DFT results

YHF2 in P4/mmm was studied in DFT-PBEsol, where its ρ equals 2.683 g/cm^3, its mean NN distance equals 2.142 angstrom, its a equals 4.314 angstrom, its unit cell dimension c equals 4.255 angstrom and its average distance from the Y site to its 6 nearest neighbors equals 2.147 angstrom. MoNb2CN2 in P3m1 was studied in DFT-r2SCAN, where its ρ equals 8.288 g/cm^3, its mean NN distance equals 2.162 angstrom, its a equals 3.105 angstrom, its unit cell dimension c equals 7.720 angstrom and its average distance from the Mo site to its 6 nearest neighbors equals 2.215 angstrom. Within DFT-PBEsol, siderite (FeCO3) in R-3c (spins alternating (0001) planes) is found to have a ρ of 4.096 g/cm^3 and a mean NN distance of 1.458 angstrom. In experiments on FeCO3 (siderite, R-3c), the density is 3.85 g/cm³. cubic Ba2BiTaO6 in Fm-3m (+1.6% biaxial strain in the (001) plane) was studied in DFT-PBE, where its ρ equals 7.548 g/cm^3, its mean NN distance equals 2.255 angstrom, its minimum first-shell distance around Ta equals 1.992 angstrom, its first-shell Ta bond distance (max.) equals 2.023 angstrom and its out-of-plane strain normal to (001) equals -0.797 %. luzonite Ga0.75Al0.25As in P-43m (+2.4% biaxial strain in the (001) plane) was studied in DFT-r2SCAN, where its ρ equals 4.733 g/cm^3, its mean NN distance equals 2.479 angstrom, its minimum first-shell distance around Ga equals 2.482 angstrom, its first-shell Ga bond distance (max.) equals 2.484 angstrom and its out-of-plane strain normal to (001) equals -2.196 %. TaVSe5 in P2/m was studied in DFT-PBEsol, where its ρ equals 6.338 g/cm^3, its mean NN distance equals 2.427 angstrom, its a equals 4.901 angstrom, its lattice constant b equals 4.318 angstrom, its unit cell dimension c equals 15.52 angstrom and its conventional unit-cell parameter β equals 90.59 °. Within DFT-PBE, SrCdOTe in Cmcm is found to have a ρ of 5.668 g/cm^3, a mean NN distance of 2.520 angstrom, an a of 4.299 angstrom, a lattice constant b of 14.75 angstrom, a unit cell dimension c of 6.349 angstrom and an average distance from the Cd site to its 2 nearest neighbors of 2.214 angstrom. AgAu3S8 in Amm2 was studied in rev-vdW-DF2, where its ρ equals 6.453 g/cm^3, its mean NN distance equals 2.353 angstrom, its a equals 11.83 angstrom, its lattice constant b equals 3.566 angstrom, its unit cell dimension c equals 11.65 angstrom and its mean distance between the S site and its first-shell neighbors equals 2.364 angstrom. VMoN2 in P-6m2 was studied in DFT-PBEsol, where its ρ equals 7.941 g/cm^3, its mean NN distance equals 2.090 angstrom, its a equals 2.790 angstrom, its unit cell dimension c equals 5.424 angstrom and its average distance from the V site to its 6 nearest neighbors equals 2.073 angstrom. BiYO2Te in I4mm was studied in DFT (LDA), where its ρ equals 8.148 g/cm^3, its mean NN distance equals 2.461 angstrom, its a equals 3.888 angstrom, its unit cell dimension c equals 12.34 angstrom and its average distance from the Y site to its 4 nearest neighbors equals 2.231 angstrom. cubic CsPbF3 in Pm-3m (+1% uniaxial strain along [001]) was studied in DFT-PBEsol, where its ρ equals 5.911 g/cm^3, its mean NN distance equals 2.602 angstrom, its minimum first-shell distance around Pb equals 2.398 angstrom, its first-shell Pb bond distance (max.) equals 2.426 angstrom and its mean transverse strain ε_trans equals -0.175 %. In the lab, unstrained CsPbF3 (Pm-3m) shows a density of 6 g/cm³. Within DFT-PBEsol, Hf2NO in R-3m is found to have a ρ of 13.95 g/cm^3, a mean NN distance of 2.234 angstrom, an a of 3.208 angstrom, a unit cell dimension c of 15.51 angstrom and an average distance from the N site to its 6 nearest neighbors of 2.208 angstrom. Sr2ZrRuO6 in P4/mmm was studied in DFT-PBE, where its ρ equals 5.721 g/cm^3, its mean NN distance equals 2.180 angstrom, its a equals 5.744 angstrom, its unit cell dimension c equals 4.077 angstrom and its average distance from the Zr site to its 6 nearest neighbors equals 2.062 angstrom. γ-Si3N4 was studied in DFT-PBEsol, where its ρ equals 3.979 g/cm^3, its mean NN distance equals 1.811 angstrom, its a equals 7.766 angstrom and its closest interatomic contact involving silicon equals 1.782 angstrom. When it is measured, the density is 3.93 g/cm³ (cubic spinel, approximate, high-pressure phase metastable at ambient pressure) and a = 7.738 Å (cubic spinel (gamma), powder, quoted from earlier experiment). Within DFT-PBE, L10 NiFe in P4/mmm is found to have a ρ of 8.408 g/cm^3, a mean NN distance of 2.514 angstrom, an a of 2.514 angstrom, a unit cell dimension c of 3.580 angstrom and a closest interatomic contact involving nickel of 2.514 angstrom. Experiment gives it a = 2.533, c = 3.582 Å (tetrataenite, tetraauricupride type, primitive tetragonal cell, Z=1). Experiment gives NiFe (tetrataenite, P4/mmm) a density of 8.28 g/cm³. Within rVV10, ordered Sn0.625Ge0.375O in P4mm (P4mm order with 17% unlike pairs) is found to have a ρ of 5.618 g/cm^3, a mean NN distance of 2.203 angstrom, an a of 3.807 angstrom and a unit cell dimension c of 19.16 angstrom. Within DFT-r2SCAN, Ga3B2N5 in I-4m2 is found to have a ρ of 5.550 g/cm^3, a mean NN distance of 1.761 angstrom, an a of 2.891 angstrom, a unit cell dimension c of 21.53 angstrom and an average distance from the B site to its 4 nearest neighbors of 1.669 angstrom. Within DFT-r2SCAN, hcp Sn in P6_3/mmc is found to have a ρ of 7.294 g/cm^3, a mean NN distance of 3.321 angstrom, an a of 3.418 angstrom, a unit cell dimension c of 5.342 angstrom and an average distance from the Sn site to its 12 nearest neighbors of 3.369 angstrom. Measurements on Sn (white, tetragonal, I41/amd) find a density of 7.31 g/cm³ (298 K). Tl3SbTe3 in R3m was studied in DFT-PBEsol, where its ρ equals 8.033 g/cm^3 and its mean NN distance equals 3.013 angstrom. Ga2SbAs3 in Imm2 was studied in DFT-PBE, where its ρ equals 5.165 g/cm^3, its mean NN distance equals 2.556 angstrom, its a equals 4.057 angstrom, its lattice constant b equals 14.49 angstrom, its unit cell dimension c equals 5.316 angstrom and its average distance from the Sb site to its 4 nearest neighbors equals 2.781 angstrom. SbNbBi2Br2 in P-6m2 was studied in PBE+D3(BJ), where its ρ equals 8.477 g/cm^3, its mean NN distance equals 3.008 angstrom, its a equals 3.430 angstrom and its average distance from the Br site to its 3 nearest neighbors equals 2.995 angstrom. In2O in Pn-3m was studied in DFT-PBEsol, where its ρ equals 6.431 g/cm^3, its mean NN distance equals 2.176 angstrom, its a equals 5.024 angstrom and its average distance from the In site to its 2 nearest neighbors equals 2.176 angstrom. As measured, In2O (phase not stated) has a density of 6.99 g/cm³. Within DFT-PBE, cubic Mg2Si is found to have a ρ of 1.982 g/cm^3, a mean NN distance of 2.753 angstrom, an a of 6.358 angstrom and an average distance from the Si site to its 8 nearest neighbors of 2.753 angstrom. Experimentally, Mg2Si (Fm-3m) has a density of 1.94 g/cm³ (cubic, 298 K) and a = 6.351 Å (CaF2 type, 300 K). Within DFT-PBEsol, ZnSiO3 in Ibam is found to have a ρ of 3.339 g/cm^3, a mean NN distance of 1.691 angstrom, an a of 9.376 angstrom, a lattice constant b of 10.92 angstrom, a unit cell dimension c of 5.496 angstrom and a closest interatomic contact involving zinc of 1.939 angstrom. In the lab, ZnSiO3 (ilmenite, R-3) shows a density of 5.253 g/cm³ (X-ray density, powder X-ray diffraction). Within DFT-PBE, InH3 in Pm-3m is found to have a ρ of 3.400 g/cm^3, a mean NN distance of 1.930 angstrom, an a of 3.861 angstrom and an average distance from the In site to its 6 nearest neighbors of 1.930 angstrom. Within DFT-PBE, ordered In0.75Ga0.25N in P-43m is found to have a ρ of 6.538 g/cm^3, a mean NN distance of 2.068 angstrom, an a of 4.925 angstrom and an average distance from the N site to its 4 nearest neighbors of 2.135 angstrom. cubic perovskite KMgF3 in Pm-3m was studied in DFT-PBE, where its ρ equals 3.009 g/cm^3, its mean NN distance equals 2.193 angstrom, its a equals 4.051 angstrom and its average distance from the Mg site to its 6 nearest neighbors equals 2.025 angstrom. When it is measured, the density is 3.15 g/cm³ (perovskite, single crystal, 293 K, bulk density) and a = 3.973 Å (perovskite). Within DFT-PBEsol, Bi2PtSnO6 in R-3 is found to have a ρ of 9.622 g/cm^3, a mean NN distance of 2.191 angstrom, an a of 5.860 angstrom, a unit cell dimension c of 14.41 angstrom and an average distance from the Bi site to its 3 nearest neighbors of 2.353 angstrom. ordered InTe0.5Se0.375S0.125 in P3m1 was studied in r2SCAN+D3(BJ), where its ρ equals 5.463 g/cm^3, its mean NN distance equals 2.726 angstrom, its a equals 4.158 angstrom, its unit cell dimension c equals 34.47 angstrom and its average distance from the In site to its 4 nearest neighbors equals 2.747 angstrom. Within DFT-PBEsol, tetragonal ZrH2 is found to have a ρ of 5.781 g/cm^3, a mean NN distance of 2.065 angstrom, an a of 3.516 angstrom, a unit cell dimension c of 4.332 angstrom and an average distance from the Zr site to its 8 nearest neighbors of 2.065 angstrom. As measured, it has a density of 5.6 g/cm³ (298 K) and a = 3.495, c = 4.463 Å (diffraction). Nb in I4/mmm was studied in DFT-PBE, where its ρ equals 8.384 g/cm^3, its mean NN distance equals 2.745 angstrom, its a equals 2.745 angstrom, its unit cell dimension c equals 4.883 angstrom and its average distance from the Nb site to its 12 nearest neighbors equals 2.995 angstrom. Experiment gives Nb (cubic, Im-3m) a density of 8.55 g/cm³. Within DFT-PBE, Ni2Pd2Si3Ge in Pm is found to have a ρ of 7.171 g/cm^3, a mean NN distance of 2.375 angstrom, an a of 5.468 angstrom, a lattice constant b of 3.447 angstrom, a unit cell dimension c of 5.984 angstrom and a conventional unit-cell parameter β of 90.08 °.